1. PbSnO2, two-dimensional (2D) nanosheet: DFT (PBEsol) (remark: doubtful) electron affinity 2.56 eV
2. TiCrCN (P4/mmm): revPBE (remark: not the ground state) net magnetic moment μ 0.60 μ_B/atom
3. In2MnFeO6 (P-6m2), +1.5% equibiaxial strain in (0001): PET-OMat-S (machine-learned potential) strain energy per atom 4.660 meV atom⁻¹, avg. in-plane stress (+ = tension) 3.942 GPa
4. PbZnTe2 (P-6m2), at 1.5 GPa: PET-MAD-S 1.6+D3(BJ) (machine-learned potential) volume per atom 34.8 Å^3/atom
5. TiHfCN (P4/mmm), +2.25% biaxial strain in the (001) plane, other dimensions held: DFT (PBE) (remark: without LO-TO splitting) highest-frequency Γ mode without LO–TO splitting 620 cm-1
6. MnRu2Al (I4/mmm), -3% equibiaxial strain in (001): DFT (PBEsol) lattice parameter along the a axis 4.050 angstrom, cell length c 6.074 angstrom, crystallographic density Dx 9.467 g/cm3, average distance from each atom to its closest neighbor 2.531 angstrom, shortest bond length from Al to its first coordination sphere 2.531 angstrom, d_max from Al to its first coordination shell 2.531 angstrom
7. thortveitite-type indium germanate (C2/m), -0.5% [001] uniaxial strain: DFT (PBEsol) volume per atom 13.0 Å^3/atom; vs observed: unstrained In2Ge2O7 (C2/m): volume 12.73 Å³/atom (300 K, diffraction)
8. zirconium nitride chloride, two-dimensional (2D) nanosheet, uniaxial strain of +1.5% in the sheet plane, transverse to the shortest primitive vector: PBE0@PBE calculated E_gap 3.83 eV
9. Re4Se5S3 (Cm): PET-OMat-S (machine-learned potential) (remark: doubtful: it includes the strain energy of another functional's geometry) E_f -0.22 eV atom⁻¹
10. tetragonal cesium superoxide (I4/mmm), -1% equibiaxial strain in (001): AM05 volume per atom 23.0 Å^3/atom; vs observed: unstrained CsO2 (I4/mmm): volume 24.55 Å³/atom (diffraction)
11. bixbyite Al2O3 (Ia-3): DFT (PBEsol) (remark: doubtful) reciprocal of the direction-averaged inverse hole effective mass 3.632 mₑ
12. hafnium nitride (P63/mmc), +1.6% [0001] uniaxial strain: WC (remark: doubtful) average band velocity magnitude at EF 6.469 10⁵ m/s
13. TiTa2NbO8 (Immm): DFT (PBEsol) density of states within about 0.4 eV of the Fermi energy 0.520 states/eV per atom
14. NaCdBO3 (C2/c), in the NaMgBO3 lattice: r2SCAN meta-GGA average distance from each atom to its closest neighbor 1.629 angstrom, mean Cd-site bond distance (CN = 6) 2.162 angstrom
15. RbGaMnO4 (Imm2): PBE+U net magnetic moment μ 0.43 μ_B/atom
16. lithium tungstate (Fd-3m), +2.4% equibiaxial strain in (001): optB88-vdW calculated minimum direct band gap 4.463 eV
17. TaNb4CN4 (Amm2), applied [010]–[100] shear of +0.75%: PET-OMAD-S (machine-learned potential) strain energy per atom 0.336 meV atom⁻¹, shear component of the stress tensor 1.291 GPa
18. SrPb2Zr2Nb2O12 (R-3m): DFT (PBEsol) E_f -2.72 eV atom⁻¹
19. Al2HfCN2 (I4/mmm): SevenNet-l3i5 (machine-learned potential) softest optical mode frequency at q = 0 (negative if unstable) -190.5 cm-1
20. Co5Cu3 (P-6m2), -1.2% equibiaxial strain in (0001): DFT (PBE) strain perpendicular to the (0001) plane 0.759 %
21. In2AlSb3 (Imm2): HSE06+D3(BJ)-ATM calculated minimum direct band gap 0.966 eV
22. Ti4HfCN4 (R3m), -2.25% equibiaxial strain in (0001), other strain components zero: DFT (PBEsol) calculated E_gap 0.00 eV
23. Mo4SSe5Te2 (P3m1), +1.6% equibiaxial strain in (0001): PBE0@PBE calculated minimum direct band gap 2.100 eV
24. ZrCu2Au (Fm-3m): DFT (PBE) incompressibility 142 GPa